Calculated properties

compound & space group & functional & volume [A^3/atom] & experimental value \\
\hline
LiSbS2 & Cc, #9 & r2SCAN & 21.9 & - \\
Hg2WTe2O8 & P-1, #2 & r2SCAN & 18.7 & - \\
MgPd2Sn & Fm-3m, #225 & r2SCAN & 16.7 & - \\
Ba2SrHg2 & P4/mbm, #127 & r2SCAN+rVV10 & 39.4 & - \\
Cs2Zn10P3Br13 & Pc, #7 & r2SCAN+rVV10 & 28.4 & - \\
C15 Laves phase BaRh2 & - & PBEsol & 19.5 & - \\
TlV3O8 & Pc, #7 & r2SCAN & 18.2 & TlV3O8 (P21/m): volume = 13.55 Å³/atom (diffraction) \\
BaCaN & R3m & r2SCAN & 29.1 & - \\
GaSF & P-6m2, #187 & PBE & 18.6 & - \\
Ba(ClO2)2 & Imm2, #44 & r2SCAN & 18.6 & - \\
Ta3S & P4/nmm, #129 & r2SCAN & 17.7 & - \\
NbICl4 & C2/c, #15 & r2SCAN+rVV10 & 29.4 & - \\
Cs6Tl4Ca5Br20 & P1, #1 & r2SCAN+rVV10 & 38.9 & - \\
Lu3C4I2 & C2/m & r2SCAN+rVV10 & 19.4 & - \\
YHTe & P-6m2, #187 & HSE06 & 19.4 & - \\
SbAsP2 & Cm, #8 & r2SCAN+rVV10 & 23.4 & - \\
Nb3SnBP & R3m & r2SCAN & 16.3 & - \\
Bi2MgTe3I2 & P-3m1 & r2SCAN+rVV10 & 35.5 & - \\
ScAlCO & R-3m, #166 & r2SCAN & 11.6 & volume = 11.55 Å³/atom (293 K, diffraction) \\
TiCoGe & P-62m, #189 & r2SCAN & 13.7 & - \\
HgICl & Cmc21 & r2SCAN+rVV10 & 33.7 & - \\
Cs3Rb(TeO3)2 & P321, #150 & r2SCAN+rVV10 & 24.8 & - \\
LuAlCO & P3m1, #156 & r2SCAN & 12.7 & - \\
PdCl4 & Cmmm, #65 & r2SCAN+rVV10 & 21.7 & - \\